DFT results

Formula & Space group & System & Method & Remark & Result & experiment \\
\hline
Ru$_{3}$Si$_{2}$ & P-3m1 & - & DFT-PBEsol & - & bulk modulus B 235 GPa & - \\
TiVSi$_{2}$ & Pmc2$_{1}$ & - & DFT-r2SCAN & - & dimensionless electron–phonon coupling λ$_{el}$-ph 0.424; electron mean free path λ (300 K) 3.350 nm & - \\
Ga$_{2}$Al$_{5}$N$_{7}$ & R3m & - & PET-OMat-S+D3(BJ) (machine-learned potential) & - & G$_{Hill}$ 120.6 GPa; Young's modulus E in the Hill approximation 299.3 GPa; C$_{11}$ 387.3 GPa; C$_{12}$ 112.1 GPa; C$_{13}$ 77.68 GPa; C$_{33}$ 422.9 GPa & - \\
Mg3AuZn2 & P4/mmm & - & DFT-PBEsol & without LO-TO splitting & highest phonon wavenumber at q = 0 (without LO–TO splitting) 267 cm^-1 & - \\
Ta$_{2}$VCo$_{2}$Ru & C2/m & - & DFT-PBEsol & without LO-TO splitting & highest phonon wavenumber at q = 0 (without LO–TO splitting) 343 cm^-1 & - \\
TaPtAl$_{2}$ & Cmmm & - & HISS & - & calculated band gap 0.00 eV & - \\
CsLiHfBr$_{4}$Cl$_{2}$ & C2 & - & SG4 & doubtful & electron effective mass 2.85 m0 & - \\
Y$_{2}$GeS & R-3m & - & HSEsol & - & density of states within about 0.2 eV of the Fermi energy 0.180 states/eV per atom; ⟨v$_{F}$⟩ 5.791 10⁵ m/s & - \\
InB$_{3}$N$_{4}$ & Cm & (001) plane strained biaxially by -1% & GW (G0W0 from r²SCAN) & - & calculated band gap 1.52 eV & - \\
TmZn2 & Imma & - & DFT-PBEsol & - & magnetic moment 0.45 μB/atom & - \\
TaSi2 & Fddd & - & SevenNet-0 (machine-learned potential) & without LO-TO splitting & highest phonon wavenumber at q = 0 (without LO–TO splitting) 329 cm^-1 & - \\
SrPd$_{2}$Ga & R-3m & - & MACE-MPA-0 (machine-learned potential) & - & C$_{44}$ 15.76 GPa; Voigt-Reuss-Hill Poisson ratio ν$_{VRH}$ 0.306; longitudinal sound velocity v$_{l}$ (polycrystalline) 3.420 km s⁻¹; transverse elastic wave velocity in the polycrystal 1.808 km s⁻¹; elastic-constant Debye temperature T$_{D}$ 213.1 K & - \\
Cs$_{2}$Na$_{2}$SeTe & P4mm & - & DFT-PBEsol & - & ΔH$_{f}$ -1.06 eV/atom & - \\
TiWPtAl$_{3}$ & Amm2 & -3% axial strain in the [010] direction & r²SCAN+SOC & - & mean atomic volume 14.9 Å³ per atom & - \\
LuBrI$_{2}$ & P2$_{1}$/m & (010) plane strained biaxially by +0.75% & rVV10 & - & E$_{strain}$ 0.233 meV atom⁻¹; average of the two in-plane principal stresses (tension taken as positive) 0.196 GPa & - \\
LuSi2NbO8 & I-4 & - & DFT (LDA) & doubtful: it includes the strain energy of another functional's geometry & ΔH$_{f}$ -3.26 eV/atom & - \\
CaPtPb2O6 & Cmmm & at 7.5 GPa & DFT-PBEsol & - & lowest ω$_{opt}$(Γ) (< 0 if imaginary) 70.80 cm^-1 & - \\
CdZn3O4 & P-4m2 & -1% uniaxial strain along [001] & DFT-HSE06 & - & lowest ω$_{opt}$(Γ) (< 0 if imaginary) 73.24 cm^-1 & - \\
YScIn$_{2}$N$_{4}$ & C2/m & - & r²SCAN+D3(BJ)-ATM & - & static dielectric constant κ 44.3 & - \\
SiSe$_{2}$ & I-42d & at 3 GPa & DFT-HSE06 & - & mean atomic volume 23.8 Å³ per atom & SiSe2 (Ibam) at ambient pressure: volume = 28.28 Å³/atom (diffraction) \\
Ti$_{6}$Ga$_{2}$P & P-62m & - & DFT (LDA) & doubtful: it includes the strain energy of another functional's geometry & ΔH$_{f}$ -0.71 eV/atom & - \\
BeLi2Cl4 & I-42m & on the lattice of BeLi2Br4 & DFT-HSE06 & - & calculated lowest direct bandgap 7.008 eV & - \\
LaRu2SiAs & I4mm & at 4 GPa & DFT-HSE06 & - & density of states within about 0.2 eV of the Fermi energy 0.320 states/eV per atom & - \\
SrAuPtSi$_{2}$ & I-4m2 & - & TM & - & density of states within about 0.2 eV of the Fermi energy 0.467 states/eV per atom & - \\
FeSi-type RuSi & - & uniaxial strain ∥ [001]: +3%, transverse dimensions constant & DFT-PBEsol & - & E$_{strain}$ 10.48 meV atom⁻¹; uniaxial stress (tension positive) 8.519 GPa & - \\
BaZn$_{2}$Ni & R-3m & - & DFT-r2SCAN & - & density 6.039 g/cm3; mean nearest-neighbor separation 2.683 Å; unit-cell parameter a 4.240 Å; c lattice constant 17.31 Å; mean bond length between the Zn site and its 6 nearest neighbours 2.529 Å & - \\
YAgAs & P6$_{3}$/mmc & - & DFT (LDA) & - & density of states within about 0.2 eV of the Fermi energy 0.587 states/eV per atom & - \\
ordered In$_{2}$Sb$_{0.5}$As$_{2.5}$ & Imm2 & - & SevenNet-l3i5 (machine-learned potential) & - & ΔH$_{f}$ -0.09 eV/atom & - \\
CdCN2 & I-42d & +1.5% biaxial strain in the (100) plane & PET-OMAD-S+D3(BJ) (machine-learned potential) & - & mean atomic volume 15.7 Å³ per atom & unstrained CdCN2 (R-3m): volume = 13.10 Å³/atom (diffraction) \\
In$_{2}$Ga$_{3}$P$_{4}$Sb & R3m & - & r²SCAN+SOC & - & ΔH$_{f}$ -0.35 eV/atom & - \\
ScMo2Al4 & I4/mmm & - & DFT-HSE06 & - & mean atomic volume 16.4 Å³ per atom & - \\
SbGa3P4 & P3m1 & - & DFT-HSE06 & - & calculated band gap 0.00 eV & - \\